Formula, Space group, experimental value, Functional, Volume per atom [Å^3/atom]
AcSeCl, "Pnma, No. 62", -, r2SCAN+rVV10, 27
C5H5BO4, "P21/c, No. 14", "volume = 10.04 Å³/atom (100 K, diffraction)", r2SCAN+rVV10, 9
Na4GaCr3O8, "R-3m, No. 166", -, r2SCAN+U, 10
C11H15ClN4O2, "P-1, No. 2", -, r2SCAN+rVV10, 9
Fr4NpO5, "I4, No. 79", -, r2SCAN+U, 26
KCuTeS3, "Cmcm, No. 63", -, r²SCAN, 23
MgNi2Pt9, "P4/mmm, No. 123", -, r²SCAN, 15
Hf2ZrRu5B2, "P4/mbm, No. 127", -, r²SCAN, 14
LuScO2I2, "C2/m, No. 12", -, r2SCAN+rVV10, 23
Cs2ScI5, "I4mm, No. 107", -, r2SCAN+rVV10, 49
SrRh2InSn, "P4/nmm, No. 129", -, r²SCAN, 22
BaYPuO6, "P-31c, No. 163", -, r2SCAN+U, 18
Cs3PrAc2Te6, "C2/m, No. 12", -, r2SCAN+rVV10, 44
LaRhSi2, "P21/m, No. 11", -, r²SCAN, 19
La6In2Sb, "P-62m, No. 189", -, r²SCAN, 35
Cu5Ga, "R32, No. 155", -, r²SCAN, 12